DFT results

| formula | space group | case | functional | remark | result | measured |
|---|---|---|---|---|---|---|
| MoO3 | - | two-dimensional structure, -0.5% uniaxial strain in its plane, at right angles to a shortest lattice vector | HSE03 | - | ionization energy 9.38 eV | - |
| wurtzite ZnS | - | -1% biaxial strain in the (0001) plane | DFT-PBE | - | energy relative to the unstrained cell 2.211 meV/atom; mean in-plane stress, positive in tension -1.415 GPa | - |
| Cu3As | I-43d | -2.25% uniaxial strain along [001], other dimensions held | DFT (LDA) | - | density of states within about 0.4 eV of the Fermi level 0.238 states/eV per atom; energy relative to the unstrained cell 4.221 meV/atom; uniaxial stress, positive in tension -4.346 GPa | - |
| ScAg2 | I4/mmm | - | MACE-MPA-0 (machine-learned potential) | - | volume 19.2 Å³ per atom | - |
| NiCo2Si6 | #164 | - | DFT-PBE | - | volume 13.0 Å³ per atom | - |
| Ti | P6/mmm | -0.5% uniaxial strain along [11-20] | DFT-PBE | - | volume 17.1 Å³ per atom | unstrained Ti (P63/mmc): volume = 17.64 Å³/atom (diffraction) |
| MnNi3Cs2F12 | #166 | - | PBE+U | - | magnetic moment 0.50 μB per atom | - |
| ordered WSe1.25Te0.75 | #156 | -2.25% uniaxial strain along [1-100] | PBE+D3(BJ) | - | volume 21.1 Å³ per atom | - |
| CsCl-type AgLi | #221 | - | DFT-PBE | - | density 5.942 g/cm³; mean distance to the nearest neighbour 2.752 Å; lattice constant a 3.178 Å; mean distance from the Ag site to its 8 nearest neighbours 2.752 Å | density = 5.99 g/cm³ (CsCl type), a = 3.17 Å (β, cP2) |
| PtW2S4Se2 | #8 | - | DFT (LDA) | doubtful: it includes the strain energy of another functional's geometry | formation energy -0.55 eV per atom | - |
| As2SiTeO8 | #6 | - | HSE06@PBE | - | theoretical smallest direct gap 3.195 eV | - |
| SnTiPb2O6 | #99 | +2% uniaxial strain along [110] | rVV10 | doubtful | lattice constant c 9.128 Å; density 7.862 g/cm³; mean transverse strain -1.579 % | - |
| Ge3Hf3N8 | #174 | -1% biaxial strain in the (0001) plane | DFT-PBEsol | - | volume 14.4 Å³ per atom | - |
| Pb3S2Se | #164 | - | DFT-PBEsol | doubtful | electron effective mass 0.12 electron masses | - |
| ordered Ge0.25Si0.75 | #156 | -0.8% uniaxial strain along [0001] | DFT-PBEsol | - | volume 20.6 Å³ per atom | - |
| ordered BaTi0.5Zr0.5O3 | #123 | at 4.5 GPa | DFT-PBEsol | - | volume 13.4 Å³ per atom | - |
| Sn3Na | #221 | -1.2% uniaxial strain along [001] | DFT (LDA) | - | density of states within about 0.2 eV of the Fermi level 0.407 states/eV per atom; energy relative to the unstrained cell 0.472 meV/atom; uniaxial stress, positive in tension -0.402 GPa | - |
| SnPbSi6 | R3m | - | DFT (LDA) | - | bulk modulus 77 GPa | - |
| NiHfGeSi | #31 | - | AM05 | - | density of states within about 0.2 eV of the Fermi level 0.315 states/eV per atom | - |
| zinc-blende CdTe | F-43m | -1.5% biaxial strain in the (001) plane | PBEsol+D3 | - | lowest optical phonon at the zone centre (negative if imaginary) 150.6 cm⁻¹ | - |
| wurtzite CuCl | #186 | - | PBE+D3 | without LO-TO splitting | highest zone-center phonon 267 cm⁻¹ | CuCl (F-43m): highest zone-centre phonon = 173 cm⁻¹ (single crystal, 80 K, Raman) |
| WSeTe | - | two-dimensional structure, -2.4% biaxial strain in its plane | DFT-PBEsol | - | ionization energy 4.68 eV | - |
| ordered Hf0.75Ti0.25N | #221 | +2% biaxial strain in the (111) plane, other dimensions held | DFT-r2SCAN | - | density of states within about 0.2 eV of the Fermi level 0.383 states/eV per atom; energy relative to the unstrained cell 16.90 meV/atom; mean in-plane stress, positive in tension 12.19 GPa | - |
| ZnAg | #123 | - | DFT-PBE | - | volume 16.1 Å³ per atom | ZnAg (Pm-3m): volume = 15.72 Å³/atom (diffraction) |